At the GGA-PBEsol level, rhombohedral CdSnBr6 (space group R-3) shows a formation energy of -0.83 eV/atom.
At the GGA-PBEsol level, orthorhombic Mn3Cu (space group Pmmn) (in the Ni3Cu lattice) (remark: doubtful) shows a net magnetic moment of 0.21 μB/atom.
According to optB86b-vdW, cubic PdFe (space group Pm-3m) (in the CoFe lattice) has a theoretical band gap of 0.00 eV.
At the MS0 level, trigonal Mo4Ru3Ni3 (space group P3m1) shows a density of states within about 0.2 eV of the Fermi level of 1.143 states/eV per atom.
At the WC level, orthorhombic PtCuF4 (space group Immm) shows a volume of 13.0 Å³/atom.
According to r²SCAN, monoclinic AuHg5 (space group P2_1/m) has a volume of 24.3 Å³/atom.
At the HSE level, Nb2CoSb (space group P21/m) (remark: doubtful) shows a formation energy of -0.18 eV/atom.
According to DSH, tetragonal Ga2Te5 (space group I4/m) (uniaxial strain ε = +1% along [100]) has a theoretical band gap of 1.72 eV. When Ga2Te5 (I4/m) is measured, the smallest direct gap is 1.36 eV (film, optical absorption corrected for scattering).
According to PET-MAD-S 1.6 (machine-learned potential), Li3PdGa3Sn2 (space group P-62m) has a shear modulus (Hill average) of 26.75 GPa, a Young's modulus (Hill average) of 68.26 GPa, an elastic constant C11 of 86.46 GPa, an elastic constant C12 of 44.81 GPa, an elastic constant C13 of 34.87 GPa and an elastic constant C33 of 63.55 GPa.
At the HSE12s level, hexagonal La3FeGaS7 (space group P6_3) (ferromagnetic) shows a net magnetic moment of 0.00 μB/atom.
According to vdW-DF, Ti3Ru (space group P4/mmm) has a theoretical band gap of 0.00 eV.
At the PET-MAD-S 1.6 (machine-learned potential) level, LiO2 (space group Pa-3) (at 10 GPa) shows a volume of 8.0 Å³/atom. When LiO2 (Fm-3m) at ambient pressure is measured, the volume is 8.59 Å³/atom (diffraction).